{"compound": "beta-PbO2", "space_group": "P42/mnm", "system": "+1.5% uniaxial strain along [100]", "method": "r²SCAN+rVV10", "remark": "doubtful: the cells may differ in a second way, such as a distortion that only some of them made, so their differences needn't come from the stated change", "energy difference ΔE with respect to the unstrained lattice [meV/atom]": -0.103, "longitudinal stress in uniaxial tension (+) or compression (−) [GPa]": 0.637}
{"compound": "molybdenum mononitride", "space_group": "P63/mmc", "system": "+0.5% uniaxial strain along [0001]", "method": "r2SCAN", "volume per atom [Å3/atom]": 10.0, "experiment": "unstrained MoN (P63mc): volume = 10.01 Å³/atom (diffraction)"}
{"compound": "Hf2V3Co intermetallic", "space_group": "R-3m", "system": "+2% uniaxial strain along [11-20]", "method": "SevenNet-0 (machine-learned potential)", "energy difference ΔE with respect to the unstrained lattice [meV/atom]": 1.268, "longitudinal stress in uniaxial tension (+) or compression (−) [GPa]": 1.282}
{"compound": "SnGe (tin germanide)", "space_group": "Pmna", "system": "+1% uniaxial strain along [010]", "method": "r2SCAN", "remark": "without LO-TO splitting", "highest optical phonon frequency at Γ [cm-1]": 263}
{"compound": "In3Al2As4Sb", "space_group": "Imm2", "method": "HISS+SOC", "theoretical smallest valence-to-conduction band gap at the same k-point [eV]": 1.206, "hole effective mass m_h* harmonically averaged over directions [m_0]": 0.162}
{"compound": "LiRh2Al intermetallic", "space_group": "Fm-3m", "system": "on the lattice of MnRh2Al", "method": "PBEsol", "remark": "without LO-TO splitting", "highest optical phonon frequency at Γ [cm-1]": 435}
{"compound": "Mg2AlNO2", "space_group": "Cmc21", "method": "PBE0", "theoretical band gap [eV]": 5.02}
{"compound": "Sc2N", "space_group": "P-3m1", "method": "PBEsol", "mean ρ_0 × λ over crystal directions [10⁻¹⁶ Ω m²]": 12.57, "ρ_0λ within the basal plane [10⁻¹⁶ Ω m²]": 11.22, "ρ_0λ along c [10⁻¹⁶ Ω m²]": 16.59, "Poisson's ratio (Voigt–Reuss–Hill average)": 0.361}
{"compound": "VAu3Cu2 intermetallic", "space_group": "P4/mmm", "method": "r2SCAN", "remark": "not the ground state; doubtful", "enthalpy of formation [eV atom⁻¹]": -0.01}
{"compound": "Al3GaP2As2", "space_group": "Amm2", "system": "+1.6% uniaxial strain along [100], other dimensions held", "method": "PBEsol", "remark": "doubtful", "static dielectric constant κ": 11.9}
{"compound": "YbNi4Cd", "space_group": "F-43m", "method": "r2SCAN", "volume per atom [Å3/atom]": 13.9}
{"compound": "TaPd intermetallic", "space_group": "P4/nmm", "method": "SCAN", "volume per atom [Å3/atom]": 16.1}
{"compound": "Zr2Co2Ni", "space_group": "Immm", "method": "PBEsol", "incompressibility [GPa]": 176}
{"compound": "Sb3GaSe4Te2", "space_group": "Cm", "method": "PET-OMAD-S+D3(BJ) (machine-learned potential)", "remark": "doubtful: this method may have relaxed the cell to another structure than the given one", "enthalpy of formation [eV atom⁻¹]": -0.24}
{"compound": "BaMgHg2Al2 intermetallic", "space_group": "P-3m1", "method": "HSE06", "volume per atom [Å3/atom]": 25.1}
{"compound": "MgInCl3 (magnesium indium chloride)", "space_group": "Pm-3m", "method": "r2SCAN", "lattice parameter a [angstrom]": 4.973, "ρ [g/cc]": 3.314, "mean NN distance [angstrom]": 2.692, "mean interatomic distance between chlorine and its 2 nearest neighbouring atoms [angstrom]": 2.487}
{"compound": "WCu5 intermetallic", "space_group": "P-62m", "method": "PBEsol", "incompressibility [GPa]": 196}
{"compound": "Ca5Se4Te", "space_group": "I4/m", "method": "WC", "remark": "doubtful", "average electron effective mass [m_0]": 0.36}
{"compound": "KIn2 intermetallic", "space_group": "Imma", "method": "PBEsol", "lowest ω_opt(Γ) (< 0 if imaginary) [cm-1]": 54.51}
{"compound": "Sr2TiGeO6", "space_group": "Fm-3m", "method": "HSE06", "theoretical smallest valence-to-conduction band gap at the same k-point [eV]": 4.457, "hole effective mass m_h* harmonically averaged over directions [m_0]": 1.034}
{"compound": "SrZn2InSi (strontium zinc indium silicide)", "space_group": "I4mm", "method": "PET-OMat-S (machine-learned potential)", "enthalpy of formation [eV atom⁻¹]": -0.28}
{"compound": "KNa2Au3Sb2 (potassium sodium gold antimonide)", "space_group": "R-3m", "method": "PBEsol", "enthalpy of formation [eV atom⁻¹]": -0.38}
{"compound": "Ir5Rh intermetallic", "space_group": "P4/mmm", "method": "PBEsol", "ρ_0λ along c [10⁻¹⁶ Ω m²]": 4.469}
{"compound": "BaZnGa3", "space_group": "I-4m2", "method": "PET-MAD-S 1.6 (machine-learned potential)", "lowest ω_opt(Γ) (< 0 if imaginary) [cm-1]": 48.14}